Compound	Space group	Case	Theory	Remark	Result	experiment
Ti2N	P-3m1	-	HSE12s	-	softest optical mode frequency at q = 0 (negative if unstable) 220.8 cm^-1	-
SrLaAsS	R3m	-	PBEsol	-	Debye characteristic temperature from elastic data 293.4 K	-
SiGe	No. 156	-	PBEsol	-	mean atomic volume 21.3 A^3/atom	-
ZrTaP	No. 189	-	MACE-MPA-0 (machine-learned potential)	-	single-crystal elastic constant C44 120.2 GPa; Poisson's ratio (Voigt–Reuss–Hill average) 0.289; longitudinal sound velocity vl (polycrystalline) 5.770 km/s; S-wave velocity of the polycrystalline material 3.141 km/s; Debye characteristic temperature from elastic data 406.9 K	-
Ag3VO4	Imm2	-	r2SCAN	-	theoretical density 6.303 g/cm³; avg. NN distance rNN 1.919 Å; a 5.869 Å; lattice parameter b 7.233 Å; cell length c 5.443 Å; average distance from the Ag site to its first coordination shell 2.443 Å	-
lead telluride	No. 194	-1.6% uniaxial strain parallel to [11-20]	HSE06	-	mean atomic volume 35.0 A^3/atom	unstrained PbTe (Fm-3m): volume 33.36 Å³/atom (120 K, diffraction)
SrPtAuZn	R3m	on the lattice of SrPtCuZn	MACE-MPA-0 (machine-learned potential)	-	softest optical mode frequency at q = 0 (negative if unstable) 72.06 cm^-1	-
Ir2Al3	No. 164	-	r2SCAN+rVV10	-	computed bandgap energy 0.00 eV	-
Ti4C2AsP	P-6m2	on the lattice of Ti4C2SbP	HISS	-	computed bandgap energy 0.00 eV	-
TiNb2Cr	No. 123	-	WC	-	computed bandgap energy 0.00 eV	-
RbNaLiAs	No. 160	-	LDA	doubtful: it includes the strain energy of another functional's geometry	E_f -0.46 eV per atom	-
A15 V3Au	No. 223	+1.6% isotropic strain within the (110) plane	BLYP	-	DOS near EF (about ±0.2 eV) 1.883 states/eV per atom; strain energy 4.895 meV atom⁻¹; avg. in-plane stress (+ = tension) 3.286 GPa	-
K2ZnSe2	No. 72	-	N12	-	mean atomic volume 29.2 A^3/atom	-
Cd3SnTe4	No. 166	-	r2SCAN+rVV10	-	computed bandgap energy 0.00 eV	-
In4AlSb5	No. 119	-	PBEsol	-	mean atomic volume 33.5 A^3/atom	-
Au2AlGaS4	No. 82	-	DD-RSH-CAM	-	computed bandgap energy 1.82 eV	-
Mg2Cd3S2Se3	R3m	-	HSE06	-	computed minimum direct energy gap 2.041 eV	-
zinc indium selenide	No. 227	-	r2SCAN+D3(BJ)-ATM	-	E_f -0.72 eV per atom	-
CdZn2STe2	C222	-	PBEsol	-	mean atomic volume 23.9 A^3/atom	-
HfV2TaC4	No. 25	-	PBEsol	-	K0 299 GPa	-
YNiGa	No. 187	-	r2SCAN	-	DOS near EF (about ±0.2 eV) 0.725 states/eV per atom; mean carrier speed at the Fermi energy 4.772 10⁵ m/s	-
Ag3AsSe4	No. 215	-	LDA	-	mean atomic volume 25.3 A^3/atom	-
Ti2WC2	No. 160	-	HSE06	without LO-TO splitting	ω_max(Γ) 716 cm^-1	-
cadmium nitride	No. 167	-	SevenNet-0 (machine-learned potential)	-	single-crystal elastic constant C44 27.52 GPa; Poisson's ratio (Voigt–Reuss–Hill average) 0.378; longitudinal sound velocity vl (polycrystalline) 4.351 km/s; S-wave velocity of the polycrystalline material 1.929 km/s; Debye characteristic temperature from elastic data 255.9 K	-
Pb2Mg2S3Se	No. 166	-	DD-RSH-CAM+SOC	-	computed minimum direct energy gap 1.333 eV	-
Li2AgAuTiS4	No. 23	-	rev-vdW-DF2	-	mean atomic volume 20.4 A^3/atom	-
c-boron nitride	-	-	PBEsol on HSE06 bands with spin–orbit coupling	-	directionally averaged electron mobility at 300 K 1238 cm²/Vs; electron mobility parallel to the applied stress at 300 K 1238 cm²/Vs; average μe perpendicular to the stress direction at T = 300 K 1238 cm²/Vs; directionally averaged hole mobility at 300 K 366.9 cm²/Vs; hole mobility parallel to the applied stress at 300 K 366.9 cm²/Vs; average hole mobility perpendicular to the stress at 300 K 366.9 cm²/Vs	electron mobility 200 cm²/(V s) (cubic, 300 K), hole mobility 500 cm²/(V s) (cubic, 300 K, p-type, acceptor concentration 5e18 cm-3)
In4PNSb2	Amm2	-	HSE06	-	mean atomic volume 26.9 A^3/atom	-
sodium hydrogen selenide	No. 11	-	PBEsol	-	S-wave velocity of the polycrystalline material 1.530 km/s; Debye characteristic temperature from elastic data 192.4 K	-
Ba3SiO	No. 74	-	r2SCAN	-	softest optical mode frequency at q = 0 (negative if unstable) 12.53 cm^-1	-
SrTaN2	No. 166	using the CaTaN2 cell parameters	r2SCAN	-	room-temperature resistivity 28.3 μΩ·cm	-
W3Te	Pm-3n	-	PET-OMAD-S (machine-learned potential)	-	E_f 0.71 eV per atom	-